Within HSE06, Ba3Ga2O6 in I4/mmm is found to have a calculated smallest direct gap of 2.923 eV and a hole mass (harmonic mean over directions) of 1.182 m_e.
Hf₄O₄TeS₃ in I4mm (I4mm order with 43% unlike pairs) was studied in r²SCAN+D3(BJ), where its energy relative to the I4mm order with 57% unlike pairs equals -0.013 meV/atom.
Within HSE06, Al₂AgLiSe₄ in I-42m is found to have a mean electron effective mass of 0.22 electron masses.
C₃H₃IO₂ in Cmce (at 2 GPa) was studied in r²SCAN+D3(BJ), where its volume equals 11.8 Å³ per atom. In the lab, C3H3IO2 (Cmce) at ambient pressure shows a volume of 13.97 Å³/atom (213 K, diffraction).
Within HSE12s+SOC, Sc₆AsP₂Sb₃ in C2/m (-1% biaxial strain in the (010) plane) is found to have a calculated band gap of 0.00 eV.
Ga₃Sc₂YN₆ in Cm was studied in PBEsol, where its density equals 5.894 g/cm³, its mean distance to the nearest neighbour equals 2.108 Å, its lattice constant a equals 16.14 Å, its lattice constant b equals 3.110 Å, its lattice constant c equals 5.536 Å and its β of the conventional cell equals 106.9 °.
Within GW (G₀W₀@r²SCAN), MnBi2S4 in C2/m (spins ferromagnetic) is found to have a calculated band gap of 1.59 eV.
Within PBEsol, Al₅AuMoTa in Pmm2 (-0.5% biaxial strain in the (100) plane) is found to have a density of states within about 0.2 eV of the Fermi level of 0.314 states/eV per atom, an energy relative to the unstrained cell of 0.574 meV/atom and a mean in-plane stress, positive in tension of -1.177 GPa.
Within optB86b-vdW, Ag₄Hg in Immm is found to have a density of states within about 0.2 eV of the Fermi level of 0.296 states/eV per atom.
TaPb₂ScO₆ in P4/mmm was studied in LAK, where its calculated smallest direct gap equals 2.712 eV.
Within rev-vdW-DF2, CrTe₂ in C2/m (on the lattice of VTe2) is found to have a net magnetic moment of 0.78 μB per atom. Experiment gives unstrained CrTe2 (P-3m1) a saturation moment per atom of 0.5667 μB.
Zr₄HfN₅ in I4/mmm (+1.5% biaxial strain in the (110) plane) was studied in PET-OMat-S (machine-learned potential), where its volume equals 12.3 Å³ per atom.
PbRhHf in Pnma was studied in PBEsol, where its volume equals 19.7 Å³ per atom.
TeAsI in P2₁/m was studied in revPBE0, where its calculated band gap equals 1.86 eV.
AgRb₂AsF₆ in Fm-3m (on the lattice of Rb2AgRuF6) was studied in HSE06, where its calculated band gap equals 3.68 eV.
Within PBEsol, TaBiO₄ in I4₁/amd is found to have an elastic Debye temperature of 277.1 K.